Measurements on LaVO3 (Pnma) find an ordered moment of 1.3 μB (distorted perovskite, for V, neutron scattering). According to r2SCAN meta-GGA, perovskite lanthanum vanadite (Pnma, orthorhombic) (remark: not the ground state) has a density of states within about 0.4 eV of the Fermi level of 0.241 states/eV per atom, a spin polarisation near the Fermi level of 99.89 % and a largest spin moment on one atom of 1.591 μB. According to MACE-MPA-0 (machine-learned potential), a Pd_Rh center in Ga₅RhSc (P4/mmm, tetragonal) (1 of 4 replaced) has a substitution energy of 0.50 eV. At the rev-vdW-DF2 level, a Cu_Ag center (next to 6 Ag and 6 Pt) in Ag₃Pt₂ (R-3m, rhombohedral) (1 of 21 replaced) (remark: doubtful: it includes the strain energy of another functional's geometry) shows a substitution energy of -0.06 eV. At the PBEsol+DMFT level, a neutral Mo interstitial in K2MoO2S2 (C2/c) (28-atom cell) shows a largest lasting moment of a d shell in the paramagnet of 2.815 μB and a largest instantaneous moment of a d shell of 3.072 μB. At the DFT (PBEsol) level, Au₂Ca₂Ga₂MgZn₃ (C2, monoclinic) shows a bulk modulus of 64 GPa. At the DFT (PBEsol) level, Bi₂NaNbO₆ (P2₁/c, monoclinic) shows a bulk modulus of 84 GPa. According to r2SCAN meta-GGA, Fe substituting for Co (next to 12 Co) in RuRh2Co2 (P3m1) (6.25% Fe) has a lattice constant a of 2.657 Å, a lattice constant c of 20.84 Å, a mean distance from the doped site to its 12 nearest neighbours of 2.557 Å and a change in volume per atom of 0.302 %. At the TPSS level, Br₃Cl₃N₂Y₄ (Cm, monoclinic) shows a calculated band gap of 1.93 eV. According to r2SCAN meta-GGA, Y substituting for Ca (site 2 of 3) in Ca3Gd4O9 (R3) (1 in 6) (remark: doubtful) has a net spin moment of the cell of 55.12 μB and a largest spin moment on one atom of 6.899 μB. According to DFT (PBEsol), a V_Mn⁰ center (site 2 of 2) in CoFeMn₂ (I-4m2, tetragonal) (32 atoms per supercell) (remark: doubtful) has a mean outward shift of the defect site's first shell of neighbours of -0.034 Å and a largest shift of a host atom of 0.060 Å. At the DFT (PBEsol) level, a Cuᵢ⁰ center in CrRbSe₂ (R3m, rhombohedral) (28 atoms per supercell) shows a calculated widest gap near the Fermi level of 0.684 eV and a calculated gap between filled and empty levels of 0.036 eV. According to PET-OMat-S (machine-learned potential), CsCrSe2 (R3m) has a shear modulus (Hill average) of 24.27 GPa, a Young's modulus (Hill average) of 60.89 GPa, a Poisson's ratio (Hill average) of 0.255, a longitudinal speed of sound in a polycrystal of 3.728 km/s, a transverse speed of sound in a polycrystal of 2.139 km/s and an elastic Debye temperature of 236.3 K. According to DFT (PBEsol), Bi₂Ga₂Hf₃Ni₄Ti (C2, monoclinic) has a volume of 17.6 Å³ per atom. At the r2SCAN meta-GGA level, CuLaRuY(110) surface (F-43m, cubic) (4.9 Å thin film) shows a density of states within about 0.2 eV of the Fermi level of 0.673 states/eV per atom. According to DFT (PBEsol), Ag₄Se₇TeY₄ (P3m1, trigonal) has a hole mass (harmonic mean over directions) of 0.281 m_e. According to HSE06 hybrid DFT, HfO₈SiTi₂(100) surface (Cmm2, orthorhombic) (9.6 Å thin film) has a calculated band gap of 2.81 eV.